Crystal	Space group	System	Theory	Remark	Result	experiment
TaNbV2Se6	R3	-	GGA-PBEsol	-	density of states within about 0.2 eV of the Fermi energy 0.782 states/eV per atom; spin polarization near the Fermi level 14.51 %	-
Na2PdS2	Cmc2_1	-	DD-RSH-CAM	-	theoretical E_gap 2.56 eV	-
UHg2	P6/mmm	-	BEEF-vdW	without LO-TO splitting	highest-frequency Γ mode without LO–TO splitting 106 cm⁻¹	-
WO3	P-42_1m	+0.5% biaxial strain parallel to (110)	MACE-MPA-0 (machine-learned potential)	-	cell volume per atom 14.5 A^3/atom	unstrained WO3 (P21/c): volume 13.24 Å³/atom (diffraction)
Ni7Ge	P-6m2	+1.2% biaxial strain parallel to (0001)	HISS	doubtful: the cell isn't fully relaxed	magnetization M 0.65 μB/atom	-
full-Heusler MnFe2Si	-	+1.5% biaxial strain parallel to (001)	DFT-LDA	-	density of states within about 0.2 eV of the Fermi energy 0.910 states/eV per atom; average electron speed at the Fermi level 1.429 10⁵ m/s; spin polarization near the Fermi level 93.97 %; largest atomic spin magnetic moment 2.292 μB; total energy per atom referenced to zero strain 1.312 meV per atom; mean in-plane stress σ∥ (positive = tensile) 2.698 GPa	-
AgCu7	Fm-3m	-	GGA-PBEsol	-	Poisson's ratio (Voigt–Reuss–Hill average) 0.332; longitudinal wave speed cL in a polycrystal 4.985 km/s; S-wave velocity of the polycrystalline material 2.501 km/s; ΘD (elastic) 363.8 K	-
PdSn4	Ccce	-	r2SCAN meta-GGA	-	density of states within about 0.2 eV of the Fermi energy 0.327 states/eV per atom	-
RuSe4	C2/m	-	SCAN	-	density of states within about 0.2 eV of the Fermi energy 0.265 states/eV per atom	-
Au2CuSnTe4	I-42m	-	HSE06 hybrid DFT	-	incompressibility 53 GPa	-
CrFe5Al2	I4/mmm	-	PET-OMat-S (machine-learned potential)	without LO-TO splitting	highest-frequency Γ mode without LO–TO splitting 383 cm⁻¹	-
AgGaS2	P3m1	+3% uniaxial strain along [11-20], other dimensions held	r2SCAN meta-GGA	-	theoretical Eg^dir 1.233 eV	unstrained AgGaS2 (I-42d): band gap 2.73 eV
LuPO4	I4_1/amd	in the unit cell of LuSbO4	GGA-PBEsol	-	theoretical Eg^dir 4.050 eV	-
In2Ga2BAs5	Cm	+2% [100] uniaxial strain, lateral dimensions fixed	HSE06 hybrid DFT	-	mean distance to the closest neighbouring atom 2.361 Å; distance from indium to the closest atom in its first coordination shell 2.581 Å; distance from In to its farthest first-shell neighbor 2.673 Å	-
KZrCl3	P6_3/mmc	-	PET-OMat-S (machine-learned potential)	without LO-TO splitting	highest-frequency Γ mode without LO–TO splitting 264 cm⁻¹	-
GaIn4AsP4	R3m	-	PET-OMat-S (machine-learned potential)	-	elastic tensor component C44 27.61 GPa; Poisson's ratio (Voigt–Reuss–Hill average) 0.273; empirical Vickers hardness estimate 4.730 GPa; longitudinal wave speed cL in a polycrystal 4.639 km/s; S-wave velocity of the polycrystalline material 2.592 km/s; ΘD (elastic) 290.3 K	-
Ti2TaSn	P42/mmc	-1% biaxial strain in the (001) plane	HSE06 hybrid DFT	-	theoretical E_gap 0.00 eV	-
Pd5InSb	P4/mmm	-	GGA-PBEsol	-	cell volume per atom 16.9 A^3/atom	-
Fe5BSi2	I4/mcm	-	DFT-LDA	-	density of states within about 0.4 eV of the Fermi energy 1.038 states/eV per atom; spin polarization near the Fermi level -33.31 %; largest atomic spin magnetic moment 1.750 μB	-
Gd2Ni2In	P4/mbm	-	r2SCAN meta-GGA	-	cell volume per atom 20.2 A^3/atom	-
Tl5Sn3	P4/mmm	-	WC	-	density of states within about 0.2 eV of the Fermi energy 0.505 states/eV per atom	-
Hf2Zr2S7Se	P3m1	-	r2SCAN+D3(BJ)	-	cell volume per atom 22.8 A^3/atom	-
InGaB4	Immm	-	r2SCAN meta-GGA	-	cell volume per atom 10.6 A^3/atom	-
HfTiW2C3	Cm	-	PET-OMat-S (machine-learned potential)	without LO-TO splitting	highest-frequency Γ mode without LO–TO splitting 722 cm⁻¹	-